First-principles data

GGA-PBE run on wurtzite boron monoarsenide, under biaxial strain of +2% in the (0001) plane (remark: without LO-TO splitting) finished: highest-frequency Γ mode without LO–TO splitting = 673 1/cm; vs observed: unstrained BAs (zinc blende, F-43m): highest zone-centre phonon = 698 cm⁻¹ (single crystal, 294 K, Raman spectroscopy)
GFN1-xTB (tight binding) run on ordered Si0.375Ge0.625 (Pmm2), ε_biax = +1.5% in the (100) plane, all other strains zero (remark: without LO-TO splitting) finished: highest-frequency Γ mode without LO–TO splitting = 371 1/cm
MACE-MPA-0 (machine-learned potential) run on LiHgSn (P6_3/mmc) (remark: without LO-TO splitting) finished: highest-frequency Γ mode without LO–TO splitting = 226 1/cm
GGA-PBE run on BaMgSe2 (R-3m) (remark: without LO-TO splitting) finished: highest-frequency Γ mode without LO–TO splitting = 227 1/cm
GGA-PBEsol run on CaMgCl4 (P4/mmm) (remark: without LO-TO splitting) finished: highest-frequency Γ mode without LO–TO splitting = 250 1/cm
SevenNet-0 (machine-learned potential) run on In3ScO6 (R3) (remark: without LO-TO splitting) finished: highest-frequency Γ mode without LO–TO splitting = 567 1/cm
MACE-MPA-0 (machine-learned potential) run on RuPtNiSi6 (P3m1) (remark: without LO-TO splitting) finished: highest-frequency Γ mode without LO–TO splitting = 331 1/cm
PET-MAD-S 1.6 (machine-learned potential) run on half-Heusler TiNiSi, ε_biax = -3.6% in the (110) plane, all other strains zero (remark: without LO-TO splitting) finished: highest-frequency Γ mode without LO–TO splitting = 417 1/cm
GGA-PBE run on rocksalt baria (Fm-3m) (remark: doubtful; without LO-TO splitting) finished: highest-frequency Γ mode without LO–TO splitting = 73 1/cm; vs observed: highest zone-centre phonon = 146 cm⁻¹ (infrared TO mode)
SevenNet-l3i5+D3(BJ) (machine-learned potential) run on ScGa2AlO6 (R3) (remark: without LO-TO splitting) finished: highest-frequency Γ mode without LO–TO splitting = 678 1/cm
CHGNet 0.3.0+D3(BJ) (machine-learned potential) run on α-LiAlO2 (R-3m), +2.4% uniaxial strain along [1-100], other dimensions held (remark: without LO-TO splitting) finished: highest-frequency Γ mode without LO–TO splitting = 615 1/cm
PBE+D3(BJ) run on GaBP2 (P-4m2) (remark: without LO-TO splitting) finished: highest-frequency Γ mode without LO–TO splitting = 678 1/cm
PET-OMat-S (machine-learned potential) run on Sn5Zn3S7Se (P3m1) (remark: without LO-TO splitting) finished: highest-frequency Γ mode without LO–TO splitting = 327 1/cm
GGA-PBE run on TiSiC2 (P3m1), -2% biaxial strain in the (0001) plane (remark: without LO-TO splitting) finished: highest-frequency Γ mode without LO–TO splitting = 731 1/cm
SevenNet-0 (machine-learned potential) run on Au3Ag4In5 (Cm) (remark: without LO-TO splitting) finished: highest-frequency Γ mode without LO–TO splitting = 161 1/cm
r2SCAN meta-GGA run on TaWSi4 (Cmmm), -1.5% uniaxial strain along [001] (remark: without LO-TO splitting) finished: highest-frequency Γ mode without LO–TO splitting = 405 1/cm
GGA-PBE run on Al4P3As (R3m), +1.5% shear strain between [0001] and [11-20] (remark: without LO-TO splitting) finished: highest-frequency Γ mode without LO–TO splitting = 447 1/cm
DFT-LDA run on ZrO2 (P42/nmc) (remark: doubtful; without LO-TO splitting) finished: highest-frequency Γ mode without LO–TO splitting = 662 1/cm; vs observed: highest zone-centre phonon = 648 cm⁻¹ (tetragonal, powder, Raman spectroscopy)
PBE+D3(BJ) run on MoSSe (P-3m1), under biaxial strain of -3% in the (0001) plane (remark: without LO-TO splitting) finished: highest-frequency Γ mode without LO–TO splitting = 452 1/cm; vs observed: MoSSe (Janus 2H-type monolayer, P3m1): highest zone-centre phonon = 444 cm⁻¹ (monolayer, 10 K, Raman)
GGA-PBEsol run on zincblende boron monophosphide, ε_biax = +3% in the (001) plane, all other strains zero (remark: without LO-TO splitting) finished: highest-frequency Γ mode without LO–TO splitting = 765 1/cm; vs observed: unstrained BP (zinc blende, F-43m): highest zone-centre phonon = 794 cm⁻¹ (300 K, Raman scattering)
GGA-PBE run on Sr2CaO3 (P-3m1), under biaxial strain of -2.4% in the (0001) plane (remark: without LO-TO splitting) finished: highest-frequency Γ mode without LO–TO splitting = 476 1/cm
GGA-PBEsol run on ordered Ge0.5Si0.5C (P3m1), at the lattice parameters of SnSiC2 (remark: without LO-TO splitting) finished: highest-frequency Γ mode without LO–TO splitting = 708 1/cm
GFN1-xTB (tight binding) run on HfSi3C4 (P3m1) (remark: without LO-TO splitting) finished: highest-frequency Γ mode without LO–TO splitting = 846 1/cm
GFN1-xTB (tight binding) run on ordered Ge0.75Sn0.25 (P3m1) (remark: without LO-TO splitting) finished: highest-frequency Γ mode without LO–TO splitting = 241 1/cm